Computed values

1. LaCo2GeP (I4mm): r²SCAN density of states within about 0.2 eV of the Fermi level 0.509 states/eV per atom, spin polarisation near the Fermi level -3.12 %, largest spin moment on one atom 0.911 μB, Drude plasma energy (mean over directions) 4.005 eV, Drude plasma energy (in the basal plane) 3.545 eV, Drude plasma energy (along c) 4.795 eV
2. SrHfPdAs2 (I-4m2): PBEsol+SOC density of states within about 0.2 eV of the Fermi level 0.103 states/eV per atom
3. AlGa (P-6m2), keeping the MgGa lattice: PBEsol density of states within about 0.2 eV of the Fermi level 0.440 states/eV per atom, mean Fermi velocity 14.53 10⁵ m/s
4. CaCdCu (P4/nmm): PBEsol density of states within about 0.2 eV of the Fermi level 0.515 states/eV per atom, shear modulus (Hill average) 18.42 GPa, Young's modulus (Hill average) 49.11 GPa, elastic constant C11 60.79 GPa, elastic constant C12 42.25 GPa, elastic constant C13 40.72 GPa
5. Pd5Ge (C2/m): r²SCAN density of states within about 0.2 eV of the Fermi level 0.566 states/eV per atom
6. Ti3InN (Pmmm): PBEsol density of states within about 0.2 eV of the Fermi level 0.735 states/eV per atom, shear modulus (Hill average) 59.51 GPa, Young's modulus (Hill average) 156.1 GPa, Drude plasma energy (mean over directions) 2.839 eV, resistivity times mean free path, ρλ (mean over directions) 15.30 10⁻¹⁶ Ω m², Poisson's ratio (Hill average) 0.311
7. Cd2SSe (I41/amd), +1.5% equibiaxial strain in (001), other strain components zero: LDA density of states within about 0.2 eV of the Fermi level 0.284 states/eV per atom, energy relative to the unstrained cell 5.222 meV/atom, mean in-plane stress, positive in tension 2.587 GPa
8. Y2Ag3 (I4/mmm): GAM density of states within about 0.2 eV of the Fermi level 0.800 states/eV per atom
9. Sc2VZnN (P4/mmm): N12 density of states within about 0.2 eV of the Fermi level 0.599 states/eV per atom, spin polarisation near the Fermi level -7.67 %, largest spin moment on one atom 0.937 μB
10. Mo2TaVC2 (Cm), keeping the Ti2TaVC2 lattice: PBEsol density of states within about 0.2 eV of the Fermi level 0.647 states/eV per atom, Drude plasma energy (mean over directions) 4.295 eV, resistivity times mean free path, ρλ (mean over directions) 11.12 10⁻¹⁶ Ω m²
11. TaPbP (P4/nmm): HSE06 density of states within about 0.2 eV of the Fermi level 0.289 states/eV per atom
12. LaHf2In3 (P4/mmm): PBEsol density of states within about 0.2 eV of the Fermi level 0.794 states/eV per atom
13. dimanganese boride (I4/mcm): r²SCAN density of states within about 0.2 eV of the Fermi level 0.773 states/eV per atom
14. TiPd5Si4 (P4/mmm): PBEsol+SOC density of states within about 0.2 eV of the Fermi level 0.564 states/eV per atom, largest spin moment on one atom 0.638 μB, largest orbital moment on one atom, in size 0.011 μB
15. MoAgNi2 (Pmm2), keeping the MoRuNi2 lattice: PBEsol density of states within about 0.2 eV of the Fermi level 1.111 states/eV per atom, mean Fermi velocity 2.244 10⁵ m/s, Drude plasma energy (mean over directions) 4.179 eV, resistivity times mean free path, ρλ (mean over directions) 8.835 10⁻¹⁶ Ω m²
16. NiSi2 (Fm-3m), +2% biaxial strain in the (001) plane, other dimensions held: HSE06 density of states within about 0.2 eV of the Fermi level 0.240 states/eV per atom, mean Fermi velocity 7.928 10⁵ m/s, energy relative to the unstrained cell 10.71 meV/atom, mean in-plane stress, positive in tension 6.452 GPa
17. rock-salt indium monotelluride, uniaxial strain ∥ [111]: -3%: BLYP density of states within about 0.2 eV of the Fermi level 0.605 states/eV per atom, mean Fermi velocity 7.717 10⁵ m/s, energy relative to the unstrained cell 3.665 meV/atom, uniaxial stress, positive in tension -1.111 GPa
18. L12 FePd3, at a pressure of 10 GPa: PBEsol density of states within about 0.2 eV of the Fermi level 0.934 states/eV per atom, mean Fermi velocity 2.982 10⁵ m/s, spin polarisation near the Fermi level -49.21 %, largest spin moment on one atom 3.277 μB; vs experimental value: FePd3 (ordered AuCu3 type, Pm-3m) at ambient pressure: ordered moment 2.73 μB (for Fe)
19. TaWB (Cmcm): HSE06 density of states within about 0.2 eV of the Fermi level 0.231 states/eV per atom
20. La2Zn2GeSn (P-6m2): HSE06 density of states within about 0.2 eV of the Fermi level 0.522 states/eV per atom
21. IrRu7 (Fm-3m): MS0 density of states within about 0.2 eV of the Fermi level 0.928 states/eV per atom
22. V4SiC2S (P-6m2), keeping the Ti4SiC2S lattice: rSCAN density of states within about 0.2 eV of the Fermi level 0.776 states/eV per atom
23. Zr2CO (Pmma): LDA density of states within about 0.2 eV of the Fermi level 0.254 states/eV per atom
24. ZrCr2 (Fd-3m), keeping the NbCr2 lattice: LDA density of states within about 0.2 eV of the Fermi level 0.655 states/eV per atom, largest spin moment on one atom 0.000 μB
25. TaW2Mo (Immm), at a pressure of 4 GPa: LDA density of states within about 0.2 eV of the Fermi level 0.391 states/eV per atom, mean Fermi velocity 8.159 10⁵ m/s
26. W2Co3Cu (R-3m): PBEsol+SOC density of states within about 0.2 eV of the Fermi level 1.356 states/eV per atom, largest spin moment on one atom 0.374 μB, largest orbital moment on one atom, in size 0.024 μB
27. TiCrNiAl (F-43m): LDA density of states within about 0.2 eV of the Fermi level 1.755 states/eV per atom, mean Fermi velocity 1.626 10⁵ m/s, spin polarisation near the Fermi level -52.85 %, largest spin moment on one atom 2.513 μB
28. Sc2PSb (P4/mmm): r²SCAN density of states within about 0.2 eV of the Fermi level 0.105 states/eV per atom
29. ZrTi2NbN4 (P4/mmm): PBEsol density of states within about 0.2 eV of the Fermi level 0.403 states/eV per atom, shear modulus (Hill average) 174.9 GPa, Young's modulus (Hill average) 437.4 GPa, elastic constant C11 518.9 GPa, elastic constant C12 253.7 GPa, elastic constant C13 113.8 GPa
30. RuW3CN3 (P-6m2): HSE06 density of states within about 0.2 eV of the Fermi level 0.397 states/eV per atom
31. A15 V3Ge (Pm-3n), +2.4% uniaxial strain along [110]: LDA density of states within about 0.2 eV of the Fermi level 1.447 states/eV per atom, energy relative to the unstrained cell 1.665 meV/atom, uniaxial stress, positive in tension 3.908 GPa
32. HfWC (P31m): PBEsol density of states within about 0.2 eV of the Fermi level 0.470 states/eV per atom, shear modulus (Hill average) 139.2 GPa, Young's modulus (Hill average) 354.7 GPa, elastic constant C11 440.2 GPa, elastic constant C12 163.2 GPa, elastic constant C13 173.4 GPa